Calculated properties

PbSb4Te7 [#164], Sn_Sb center (site 1 of 2), x_Sn = 8.33% by rVV10 → lattice parameter a 4.425 Å, c-axis lattice parameter 24.27 Å, average distance from the dopant site to its 6 nearest neighbors 3.190 Å, lattice volume change on a per-atom basis -0.173 %
CsO [#71] by DFT (PBEsol) → lattice parameter a 4.289 Å, b 6.360 Å, c-axis lattice parameter 7.446 Å, ρ 4.870 g cm⁻³, mean nearest-neighbour distance 2.205 Å, mean Cs–neighbor distance (6 nearest neighbors) 2.972 Å [measured: a = 4.322 Å (experimental cell quoted beside DFT, on the paper's own axes), density 4.74 g/cm³ (powder, X-ray density)]
LiPdGaCl6 [P-31c] by DFT (PBEsol) → lattice parameter a 6.089 Å, c-axis lattice parameter 10.94 Å
Ti2Mo5 [#69] by DFT (PBEsol) → lattice parameter a 3.124 Å, b 4.507 Å, c-axis lattice parameter 30.55 Å
MoAsI [#186] by rev-vdW-DF2 → lattice parameter a 3.429 Å, c-axis lattice parameter 13.06 Å
Hf2TaS5Se [#8] by PBE+D3(BJ) → lattice parameter a 13.21 Å, b 3.509 Å, c-axis lattice parameter 8.416 Å, ρ 6.880 g cm⁻³, mean nearest-neighbour distance 2.503 Å, β (conventional cell) 106.0 °
LiBGeO4 [#82] by DFT (PBE) → lattice parameter a 4.552 Å, c-axis lattice parameter 6.990 Å, ρ 3.540 g cm⁻³, mean nearest-neighbour distance 1.602 Å, minimum nearest-neighbour distance 1.484 Å [measured: a = 4.502, c = 6.901 Å (single crystal, single-crystal XRD)]
GeBiSbS4 [#160], Pb_Sb center, 1 out of 4 by rev-vdW-DF2 → lattice parameter a 3.907 Å, c-axis lattice parameter 37.98 Å, average distance from the dopant site to its 6 nearest neighbors 2.917 Å, lattice volume change on a per-atom basis 0.445 %
InGaZnO4 [#160], Sn_Ga center, 1 out of 4 by DFT (PBEsol) → lattice parameter a 3.364 Å, c-axis lattice parameter 26.01 Å, average distance from the dopant site to its 5 nearest neighbors 2.039 Å, lattice volume change on a per-atom basis 3.682 %
Ge3Si2C [#156], Al_Ge center (site 2 of 3), x_Al = 8.33% by DFT (PBEsol) → lattice parameter a 3.690 Å, c-axis lattice parameter 9.264 Å, average distance from the dopant site to its 4 nearest neighbors 2.370 Å, lattice volume change on a per-atom basis -0.081 %
Ti2CN [C2/m], O substituting for N, 12.5% O by DFT (PBEsol) → lattice parameter a 9.971 Å, b 3.006 Å, c-axis lattice parameter 5.206 Å, average distance from the dopant site to its 6 nearest neighbors 2.185 Å, lattice volume change on a per-atom basis 0.233 %
In2PAs [#115], S_As center, 1 out of 8 by DFT (PBE) → lattice parameter a 4.297 Å, c-axis lattice parameter 6.093 Å, average distance from the dopant site to its 4 nearest neighbors 2.682 Å, lattice volume change on a per-atom basis 0.439 %
TiSn3S7Se [#8], Al_Sn center (next to 6 S), 1 out of 6 by DFT (r2SCAN) → lattice parameter a 12.55 Å, b 7.494 Å, c-axis lattice parameter 7.037 Å, average distance from the dopant site to its 6 nearest neighbors 2.442 Å, lattice volume change on a per-atom basis -2.795 %
Ga2AlAs3 [P3m1] by DFT (PBEsol) → lattice parameter a 4.009 Å, c-axis lattice parameter 9.813 Å
Ti2HfCN2 [#156], W_Hf center, 1 out of 4 by DFT (PBE) → lattice parameter a 3.095 Å, c-axis lattice parameter 7.535 Å, average distance from the dopant site to its 6 nearest neighbors 2.207 Å, lattice volume change on a per-atom basis -1.436 %
TiIrSi2, (100) slab, ~8 Å thick, indexed on the ordered crystal's axes by DFT (PBEsol) → lattice parameter a 5.013 Å, b 5.637 Å, mean nearest-neighbour distance 2.429 Å, vertical distance between the top and bottom atoms 6.218 Å